Calculated properties

GdNi8Si3 (space group C2/c) by PBE+U -> largest local magnetic moment (spin contribution) 6.890 μB
YbMn2Sb2 (space group P-3m1), biaxial ε∥ = -3%, (0001) plane by PBEsol (remark: 4f levels left out) -> calculated bandgap energy 0.00 eV [experiment: unstrained YbMn2Sb2 (P-3m1): band gap 0.4 eV (single crystal, thermal activation of resistance)]
MoCrB8 (space group C2/m) by PBE -> V/N 8.0 Å3/atom
ordered Ge0.75Si0.25 (space group P3m1) by Tersoff (force field) -> minimum optical phonon frequency ω_min at the Γ point (imaginary modes negative) 80.04 cm^-1
ordered Cd0.5Zn0.5Se (space group P63mc), biaxial ε∥ = -1.5%, (0001) plane by PBEsol -> strain component in the direction normal to (0001) 1.124 %
SiSn (space group P3m1) by PBEsol -> V/N 26.9 Å3/atom
InGaAl2P3As (space group Amm2), ordered, space group Amm2, 50% unlike pairs by PBE -> configurational energy (Pmm2 ordering taken as zero) 12.70 meV/atom
pyrochlore lanthanum dititanate, uniaxially strained by +1.5% along [110] by r²SCAN -> calculated smallest valence-to-conduction band gap at the same k-point 3.231 eV [experiment: unstrained La2Ti2O7 (monoclinic perovskite, P21): band gap 3.8 eV]